First-principles data

rev-vdW-DF2 run on 1T-platinum disulfide (remark: doubtful: the k-mesh, or the interpolation on it, may be too coarse) finished: theoretical largest spacing between adjacent energy levels near the Fermi level = 0.382 eV, theoretical electronic gap between occupied and empty levels = 0.382 eV [measured: band gap 0.7 eV (powder, quoted from Hulliger)]
HSE run on RbNa2Au3Bi2 [R-3m, no. 166] finished: atomic volume = 28.8 Å^3/atom
HSE12 run on Pd5Au6 [C2/m] finished: near-Fermi-level density of states (DOS, window half-width ≈ 0.4 eV) = 0.326 states/eV per atom
BEEF-vdW run on TiTaMoIr(110) [F-43m, no. 216], 8.9 Å thick (remark: doubtful: it includes the strain energy of another functional's geometry) finished: surface formation energy = 2.76 J m-2
LDA run on InGaS2(100) [P21/m, no. 11], 12.7 Å thick finished: theoretical smallest direct gap = 1.323 eV
GGA-PBEsol run on rocksalt ytterbium phosphide finished: near-Fermi-level density of states (DOS, window half-width ≈ 0.4 eV) = 4.872 states/eV per atom
r²SCAN run on GeSi3C3Sn [P3m1] finished: near-Fermi-level density of states (DOS, window half-width ≈ 0.4 eV) = 0.116 states/eV per atom
SevenNet-0 (machine-learned potential) run on Mg2Sc2Pt3(10-11) [R-3m, no. 166], 11.6 Å thick finished: surface formation energy = 1.26 J m-2
r2SCAN+rVV10 run on LaRhPdIn2(100) [P4/nmm, no. 129], 9.1 Å thick finished: E_vac − E_F = 3.87 eV
rVV10 run on orthorhombic SrCuO2, substitutional W impurity at the Cu site (W_Cu), W doping level: 25% finished: near-Fermi-level density of states (DOS, window half-width ≈ 0.4 eV) = 0.206 states/eV per atom
HSE03+SOC run on Y2Pt2Bi [P4/mbm, no. 127] finished: theoretical electronic band gap = 0.00 eV
sX-LDA run on Pb4SSeTe2 [Cm, no. 8] finished: theoretical electronic band gap = 0.65 eV
HSE run on RuZnCd5 [Immm, no. 71] finished: atomic volume = 20.0 Å^3/atom
GGA-PBEsol run on Au3InSb2 [Cmcm, no. 63] finished: formation enthalpy = -0.12 eV per atom
GGA-PBEsol run on WAlO4 [Cmmm], Lu substituting for W, 12.5% Lu finished: near-Fermi-level density of states (DOS, window half-width ≈ 0.4 eV) = 0.070 states/eV per atom
GGA-PBEsol run on Zr2RuGa3 [P63/mmc, no. 194] finished: elastic stiffness constant C33 = 295.3 GPa, elastic stiffness constant C44 = 95.00 GPa, isotropic Poisson ratio (VRH) = 0.272, polycrystalline longitudinal elastic wave velocity v_l = 5.621 km s⁻¹, polycrystalline transverse sound velocity = 3.144 km s⁻¹, elastic-constant Debye temperature T_D = 410.5 K